First-principles data

Zr₄Co₇Ge₆ (#229), [001] axis strained by +1%, remaining dimensions unchanged; DFT-LDA; near-Fermi-level density of states (DOS, window half-width ≈ 0.4 eV) 0.567 states/eV per atom
orthorhombic tungsten(IV) telluride, +2% [010] uniaxial strain; PBE+D3(BJ); near-Fermi-level density of states (DOS, window half-width ≈ 0.4 eV) 0.318 states/eV per atom; elastic strain energy 4.423 meV atom⁻¹; uniaxial stress (tension positive) 2.859 GPa
Sn₄GeSi₇ (#8); r²SCAN+rVV10; near-Fermi-level density of states (DOS, window half-width ≈ 0.4 eV) 0.111 states/eV per atom
Pt₇NiGe₃Si₅ (#6), -2.4% equibiaxial strain in (001); DFT (PBE); near-Fermi-level density of states (DOS, window half-width ≈ 0.4 eV) 0.301 states/eV per atom
Ti₁₀CuSn₆ (#162), sheared by +3% between the [11̄00] and [112̄0] axes; DFT (PBEsol); near-Fermi-level density of states (DOS, window half-width ≈ 0.4 eV) 0.966 states/eV per atom; elastic strain energy 1.889 meV atom⁻¹; shear stress 1.272 GPa
NbSi3C2Ge2 (P3m1), at 4 GPa; DFT (PBEsol); near-Fermi-level density of states (DOS, window half-width ≈ 0.4 eV) 0.370 states/eV per atom
WReTe₄ (#6); r²SCAN+rVV10; near-Fermi-level density of states (DOS, window half-width ≈ 0.4 eV) 0.360 states/eV per atom
Fe₉PtPd₂ (#123); DFT (PBEsol); near-Fermi-level density of states (DOS, window half-width ≈ 0.4 eV) 1.156 states/eV per atom; spin polarization around the Fermi energy -44.59 %; maximum site-projected spin moment 2.668 Bohr magnetons
Be₂NiCdAl₂ (#6), 12 GPa; RPBE; near-Fermi-level density of states (DOS, window half-width ≈ 0.4 eV) 0.356 states/eV per atom
Ir₂CoNi₅Si₈ (#6), 3 GPa; vdW-DF-cx; near-Fermi-level density of states (DOS, window half-width ≈ 0.4 eV) 0.318 states/eV per atom
MnB2 (P6/mmm), +2.25% biaxial strain in the (0001) plane; r2SCAN meta-GGA; near-Fermi-level density of states (DOS, window half-width ≈ 0.4 eV) 0.130 states/eV per atom; maximum site-projected spin moment 2.891 Bohr magnetons; vs experiment: unstrained MnB2 (P6/mmm): ordered moment = 2.6 μB (for Mn, by neutron diffraction)
InB₃N₄ (#12); rev-vdW-DF2; near-Fermi-level density of states (DOS, window half-width ≈ 0.4 eV) 0.144 states/eV per atom
Hf₃Ni₂Si₃ (#63); DFT (PBEsol); near-Fermi-level density of states (DOS, window half-width ≈ 0.4 eV) 0.487 states/eV per atom
TaNb₆C₇ (#187), keeping the TaNb₆N₇ lattice; DFT (PBE); near-Fermi-level density of states (DOS, window half-width ≈ 0.4 eV) 0.712 states/eV per atom
AlB₅P₆ (#38), 4 GPa; DFT-LDA; near-Fermi-level density of states (DOS, window half-width ≈ 0.4 eV) 0.105 states/eV per atom
Zr₄SSe₆Te (#156), +1% equibiaxial strain in (0001); DFT-LDA; near-Fermi-level density of states (DOS, window half-width ≈ 0.4 eV) 0.171 states/eV per atom